Computed values

## triclinic Fe2Pd5 [P-1], Mn_Fe defect, substituted fraction x = 1/8
r²SCAN results
substitution energy: -0.73 eV

## orthorhombic TlFeBr3 [Pnma], (001) surface plane, 22.6 Å thick
r²SCAN results
surface energy: 0.13 J/m2

## rhombohedral cobalt metastannate (CoSnO3) [R-3]
PBEsol+U results
remark: doubtful: the run may have ended in a false, metastable or unconverged electronic or spin state
density of states within about 0.4 eV of the Fermi level: 0.518 states/eV per atom
spin polarisation near the Fermi level: -99.69 %

## tetragonal Ir3Ga2Al [P4/mmm]
PBEsol results
remark: without LO-TO splitting
highest zone-center phonon frequency: 378 cm-1

## enargite Cu3AsS4, Se_As defect, substituted fraction x = 1/4
SCAN+rVV10 results
calculated widest gap near the Fermi level: 0.360 eV
calculated gap between filled and empty levels: 0.000 eV
observed: undoped Cu3AsS4 (Pmn21): band gap = 1.24 eV

## monoclinic V3W6Cr2 [C2/m], (110) surface plane, 8.5 Å thick
HSE06 results
calculated band gap: 0.00 eV

## orthorhombic VGaO3 [Cmcm]
r²SCAN results
remark: not the ground state
largest spin moment on one atom: 1.704 μB

## monoclinic Nb4VSi3 [C2/c], Vac_Si⁰ defect (next to 8 Nb and 2 V), 32-atom supercell, referenced to the pure elements
HSE06 results
remark: doubtful: it includes the strain energy of another functional's geometry
formation energy: 4.57 eV

## orthorhombic lanthanum yttrium oxide, (100) surface plane, 12.1 Å thick
TASK results
ionization energy: 5.07 eV

## tetragonal CeTeCl [P4/nmm]
HISS results
remark: doubtful
calculated band gap: 1.21 eV

## MgYNiCu [F-43m], (110) surface, 4.6 Å film
PBEsol results
remark: doubtful: the k-mesh, or the interpolation on it, may be too coarse
density of states within about 0.2 eV of the Fermi level: 0.751 states/eV per atom

## Hf3Zn3N [Fd-3m], Pb substituting for Hf, 1 in 12
r²SCAN results
substitution energy: 3.40 eV